DFT results

At the PBE level, NaCl-type SrTe(110) surface (14.0 Å thick layer) shows an ionization potential of 3.64 eV.
At the PBEsol+D3 level, a two-dimensional structure of In3Se2S [Cm, no. 8] (1 monolayer) shows an ionization potential of 6.08 eV.
At the PBEsol level, CdZnSe2(010) surface [Cm, no. 8] (10.3 Å thick layer) shows an ionization potential of 5.72 eV.
According to AM05, Ge3SSeTe(11-20) surface [P3m1, no. 156] (5.9 Å thick layer) has an ionization potential of 4.74 eV.
At the PBE0@PBE level, GaAlN2(11-20) surface [P3m1, no. 156] (6.3 Å thick layer) shows an ionization potential of 7.11 eV.
According to PBEsol+D3, theta-Al2O3(001) surface (22.0 Å thick layer) has an ionization potential of 6.70 eV.
According to r2SCAN, Al5N2P2As(11-20) surface [R3m, no. 160] (5.4 Å thick layer) has an ionization potential of 5.36 eV.
At the HSE06@PBE level, a two-dimensional structure of HfSSe [C2/m, no. 12] (N = 2 layers) shows an ionization potential of 6.15 eV.
At the MS2 level, MgO(110) surface [F-43m, no. 216] (16.3 Å thick layer) shows an ionization potential of 5.59 eV. Experiment gives MgO (Fm-3m) an ionisation energy of 6.7 eV (MIES).
According to vdW-DF-cx, a two-dimensional structure of CdI2-type SnSe2 (N = 3 layers) has an ionization potential of 5.99 eV.
At the r2SCAN level, ScZn2Te3H(11-20) surface [P-6m2, no. 187] (5.8 Å thick layer) shows an ionization potential of 5.39 eV.
At the PBE level, fluorite CdF2(110) surface [Fm-3m, no. 225] (3.9 Å thick layer) shows an ionization potential of 7.84 eV. Experiment gives CdF2 (Fm-3m) an ionisation energy of 11.7 eV (photoemission threshold, UPS).
According to PBE, a film with its surfaces parallel to the (110) planes of InAs (roughly 11 Å in thickness, outermost As sites occupied by Sb) has an ionization potential of 4.16 eV.
At the PBE level, substitutional In on the Ir site in a sheet of CoIrCl6 (sublattice concentration 1/4) shows an ionization potential of 6.39 eV.
At the LDA level, a sheet of 3R-WS2 [R3m] (2 layers) (remark: doubtful) shows an ionization potential of 5.58 eV. When WS2 (R3m) is measured, the ionisation energy is 5.74 eV (film, 1 layer).
At the PBE0@PBE level, rock-salt NaCl(001) surface [Fm-3m, no. 225] (5.6 Å thick layer) shows an ionization potential of 8.27 eV. Experiment gives NaCl (Fm-3m) an ionisation energy of 9 eV.